## MgZnSn2O6 [R3], -2.4% biaxial strain in the (0001) plane
rigid-ion Morse (force field) results
volume: 11.0 Å³ per atom

## ZrWSi2 [Pmmm, no. 47]
DFT (PBEsol) results
energy of formation: -0.22 eV per atom

## Ge4SnC3 [P3m1, no. 156], +0.5% equibiaxial strain in (0001)
DFT (PBE) results
strain normal to the (0001) plane: -0.178 %

## ZrTi3O8 [P1, no. 1], -1% equibiaxial strain in (001)
GFN1-xTB (tight binding) results
remark: doubtful: it relaxed to a cell whose proportions differ from the given one's by over 8%
hole mass (harmonic mean over directions): 1.379 m_e
energy relative to the unstrained cell: 0.447 meV/atom
mean in-plane stress, positive in tension: -0.570 GPa

## InGa2P3 [I-4m2, no. 119], using the InGa2As3 cell parameters
PET-OMat-S (machine-learned potential) results
shear modulus (Hill average): 35.61 GPa
Young's modulus (Hill average): 79.94 GPa
elastic constant C11: 86.35 GPa
elastic constant C12: 2.46 GPa
elastic constant C13: 17.05 GPa
elastic constant C33: 71.89 GPa

## LiZnAuSn [F-43m, no. 216], pressure: 4.5 GPa
optB86b-vdW results
density of states within about 0.2 eV of the Fermi level: 0.232 states/eV per atom
mean Fermi velocity: 10.72 10⁵ m/s

## Th2Zn [I4/mcm, no. 140]
DFT-LDA results
density of states within about 0.2 eV of the Fermi level: 1.179 states/eV per atom

## Ta3NbS8, freestanding sheet, biaxially strained in plane by +1%
PET-MAD-S 1.6 (machine-learned potential) results
energy relative to the unstrained cell: 2.443 meV/atom
mean in-plane stress, positive in tension: 1.196 N/m

## Mn3NiN [P4/mmm], -1% uniaxial strain along [110]
DFT (PBEsol) results
lattice constant a: 3.681 Å
lattice constant c: 3.736 Å
density: 7.792 g/cm³
mean distance to the nearest neighbour: 1.995 Å
shortest distance from N to its first shell of neighbours: 1.840 Å
longest distance from N to its first shell of neighbours: 1.868 Å

## CdZnSSe [P3m1, no. 156], biaxially strained by +3% in the (11-20) plane, cell otherwise fixed
DFT-LDA results
hole mass (harmonic mean over directions): 0.234 m_e
energy relative to the unstrained cell: 18.09 meV/atom
mean in-plane stress, positive in tension: 4.204 GPa

## β-GaS [P63/mmc], -1.5% biaxial strain in the (0001) plane
PBE+D3(BJ) results
energy relative to the unstrained cell: 4.581 meV/atom
mean in-plane stress, positive in tension: -2.153 GPa

## CdMgSSe [Pmm2]
LAK results
volume: 26.4 Å³ per atom

## Sn3GeO8 [Immm]
rigid-ion Morse (force field) results
volume: 11.3 Å³ per atom

## CaMg2PBi [P3m1, no. 156]
MACE-MPA-0+D3(BJ) (machine-learned potential) results
remark: without LO-TO splitting
top optical phonon: 304 cm⁻¹

## 2H-InAs, biaxially strained by -4.5% in the (0001) plane, cell otherwise fixed
revPBE results
lowest optical phonon at the zone centre (negative if imaginary): 33.90 cm⁻¹

## MoP [P-6m2], -2.4% biaxial strain in the (0001) plane, other dimensions held
DFT-LDA results
theoretical band gap: 0.00 eV
experimental value: unstrained MoP (P-6m2): band gap = 0 eV (a metal, no gap)

## SnSiO4 [Cmmm, no. 65], -2% equibiaxial strain in (001)
r2SCAN meta-GGA results
energy relative to the unstrained cell: 11.80 meV/atom
mean in-plane stress, positive in tension: -9.910 GPa

## HfNb3O8 [Pmmm, no. 47], -0.8% equibiaxial strain in (001)
r2SCAN meta-GGA results
lattice constant a: 2.997 Å
lattice constant b: 6.810 Å
lattice constant c: 6.968 Å
density: 6.834 g/cm³
mean distance to the nearest neighbour: 2.020 Å
shortest distance from Hf to its first shell of neighbours: 2.041 Å

## ScBN2 [R3m]
GW (G0W0 from PBE) results
theoretical smallest direct gap: 3.664 eV

## AuPdSn2 [P-31m], at 4 GPa
DFT (PBEsol) results
remark: doubtful
density of states within about 0.4 eV of the Fermi level: 0.341 states/eV per atom

## TlAlPAs [P3m1, no. 156]
PBE+D3 results
remark: without LO-TO splitting
top optical phonon: 365 cm⁻¹

## TiNiAl2 [Fm-3m, no. 225], pressure: 4.5 GPa
DFT (PBEsol) results
lattice constant a: 5.974 Å
density: 5.001 g/cm³
mean distance to the nearest neighbour: 2.587 Å

## YSc2Al2N5 [R3m]
DFT-LDA results
remark: doubtful: the gap is so narrow that the bands may be inverted
hole mass (harmonic mean over directions): 0.431 m_e

## Rb4TiPtBr12 [P-3m1, no. 164], +0.8% equibiaxial strain in (0001)
DFT (PBEsol) results
remark: doubtful
hole mass (harmonic mean over directions): 1.310 m_e